Simulation summary

compound	symmetry	functional	calculated min. direct gap [eV]	experiment
ordered Cd$_{0.2}$Zn$_{0.8}$S	R3m	RS-DDH	2.943	Cd0.2Zn0.8S (alloy, F-43m): band gap 3.25 eV (film, 190 nm, optical absorption)
Li3NbSe2Te2	Cmm2	GAM	1.957	-